Calculated properties

- lithium indium telluride in R-3m: DFT-r2SCAN (remark: doubtful) lattice constant c 21.21 Å
- chalcopyrite silver indium telluride, -1.6% biaxial strain in the (100) plane: DFT-HSE06 lattice constant c 12.62 Å, density 5.868 g/cm³, mean distance to the nearest neighbour 2.801 Å, shortest distance from In to its first shell of neighbours 2.802 Å, longest distance from In to its first shell of neighbours 2.804 Å, strain normal to the (100) plane 2.062 % [observed: unstrained AgInTe2 (I-42d): a = 6.419, c = 12.58 Å; unstrained AgInTe2 (chalcopyrite, I-42d): density 6.12 g/cm³ (X-ray)]
- Ba<sub>2</sub>CN<sub>2</sub>F<sub>2</sub> in P-3m1: DFT-r2SCAN (remark: doubtful: two programs disagree under PBEsol) lattice constant c 8.611 Å
- CoPdCu2N in P4/mmm: DFT-r2SCAN (remark: doubtful: the run may have ended in a false, metastable or unconverged electronic or spin state) lattice constant c 3.687 Å, density 9.019 g/cm³, mean distance to the nearest neighbour 2.057 Å, shortest distance from N to its first shell of neighbours 1.843 Å
- La<sub>2</sub>NiP<sub>2</sub> in I4/mmm, +1.5% biaxial strain in the (100) plane: DFT-r2SCAN lattice constant c 14.16 Å, density 5.208 g/cm³, mean distance to the nearest neighbour 2.444 Å, shortest distance from La to its first shell of neighbours 2.896 Å, longest distance from La to its first shell of neighbours 2.997 Å, strain normal to the (100) plane -0.803 %
- BeZn3Te4 in P-4m2, +1.2% biaxial strain in the (100) plane: DFT-r2SCAN lattice constant c 12.20 Å, density 5.402 g/cm³, mean distance to the nearest neighbour 2.594 Å, shortest distance from Te to its first shell of neighbours 2.507 Å, longest distance from Te to its first shell of neighbours 2.658 Å, strain normal to the (100) plane -0.725 %
- GeSiC<sub>2</sub> in P-6m2, -0.5% uniaxial strain along [11-20]: r²SCAN+D3(BJ) lattice constant c 6.990 Å, density 3.468 g/cm³, mean distance to the nearest neighbour 1.813 Å, shortest distance from Si to its first shell of neighbours 1.812 Å, longest distance from Si to its first shell of neighbours 1.816 Å, mean transverse strain 0.104 %
- Ba<sub>10</sub>CaLa in I4/mmm, -2% biaxial strain in the (100) plane: DFT-r2SCAN lattice constant c 29.62 Å, density 3.710 g/cm³, mean distance to the nearest neighbour 4.143 Å, shortest distance from La to its first shell of neighbours 4.032 Å, longest distance from La to its first shell of neighbours 4.120 Å, strain normal to the (100) plane 0.820 %
- lanthanum monochloride in C2/m: rVV10 (remark: doubtful) lattice constant c 9.597 Å
- alpha-gallium oxide in R-3c, -2.4% biaxial strain in the (10-10) plane: DFT-r2SCAN lattice constant c 13.12 Å, density 6.640 g/cm³, mean distance to the nearest neighbour 1.896 Å, shortest distance from O to its first shell of neighbours 1.888 Å, longest distance from O to its first shell of neighbours 2.098 Å, strain normal to the (10-10) plane 2.089 % [observed: unstrained Ga2O3 (corundum, R-3c): a = 4.982, c = 13.439 Å; unstrained Ga2O3 (α, R-3c): density 6.44 g/cm³ (X-ray density)]
- Cs2KZrOH5 in I4mm, +1% uniaxial strain along [100]: DFT-r2SCAN lattice constant c 9.540 Å, density 3.329 g/cm³, mean distance to the nearest neighbour 2.319 Å, shortest distance from Cs to its first shell of neighbours 3.237 Å, longest distance from Cs to its first shell of neighbours 3.475 Å, mean transverse strain -0.235 %
- Pb<sub>4</sub>SiGe<sub>3</sub> in P3m1, -1.5% biaxial strain in the (10-10) plane: DFT-r2SCAN lattice constant c 14.43 Å, density 7.264 g/cm³, mean distance to the nearest neighbour 2.635 Å, shortest distance from Ge to its first shell of neighbours 2.408 Å, longest distance from Ge to its first shell of neighbours 2.738 Å, strain normal to the (10-10) plane 0.998 %